1. TaV2Ge6 in C222, (001) surface, 6.6 Å film: DFT (PBEsol) calculated band-gap energy 0.00 eV
2. In3Se4 in C2/m, (010) surface, 9.9 Å film: hybrid DFT (HSE06) (remark: doubtful: a missing or small moment may come from starting with too little spin, or none) calculated band-gap energy 0.00 eV [experiment: In3Se4 (phase not stated): optical gap = 0.55 eV (approximate, self-doped n-type)]
3. AuAg$_{3}$In$_{8}$(111) surface in Pm$\bar{3}$m, 11.4 Å film: hybrid DFT (HSE06) calculated band-gap energy 0.00 eV
4. Pb2SeTe in Pmn21, (100) surface, 11.1 Å film: hybrid DFT (HSE06) (remark: doubtful: the cells may differ in a second way, such as a distortion that only some of them made, so their differences needn't come from the stated change) calculated band-gap energy 0.99 eV [experiment: bulk PbSe0.5Te0.5 (alloy, Fm-3m): band gap = 0.3 eV (300 K, optical gap)]
5. Al$_{2}$Ge$_{2}$O$_{7}$(010) surface in P2$_{1}$/c, 14.4 Å film: HSEsol calculated band-gap energy 4.90 eV
6. Ni3AuInBi in P3m1, (11-20) surface, 8.8 Å film: DFT (r2SCAN) calculated band-gap energy 0.00 eV
7. ilmenite-type ZnTiO3 in R-3, (10-11) surface, 16.7 Å film: DFT (PBEsol) calculated band-gap energy 2.82 eV [experiment: bulk ZnTiO3 (R-3): band gap = 3.1 eV]
8. Ni$_{2}$AuSn$_{2}$(11$\bar{2}$0) surface in P3m1, 6.4 Å film: HSE12+SOC calculated band-gap energy 0.00 eV
9. Pd3CuZn in Cmcm, (110) surface, 7.9 Å film: DFT (LDA) calculated band-gap energy 0.00 eV
10. La$_{8}$PtAu$_{2}$, (110)-oriented film, about 10 Å thick (on the ordered crystal's own axes): DFT (r2SCAN) calculated band-gap energy 0.00 eV
11. TaWN in P4/nmm, (100) surface, 4.6 Å film: hybrid DFT (HSE06) calculated band-gap energy 0.00 eV
12. Sc$_{6}$O$_{3}$N$_{2}$ in C2/m: hybrid DFT (HSE06) calculated band-gap energy 0.00 eV
13. CaMg$_{2}$Cu$_{2}$, (010)-oriented film, about 9 Å thick (on the ordered crystal's own axes), with Hg for the outermost Mg: hybrid DFT (HSE06) calculated band-gap energy 0.00 eV
14. CsZnAs in C2/m, (010) surface, 6.3 Å film: DFT (PBEsol) calculated band-gap energy 0.79 eV
15. Pd$_{6}$ZnIn$_{5}$(010) surface in C2/m, 20.5 Å film: DFT (LDA) calculated band-gap energy 0.00 eV
16. LiScPdSn in F-43m, (110) surface, 4.6 Å film: hybrid DFT (HSE06) calculated band-gap energy 0.35 eV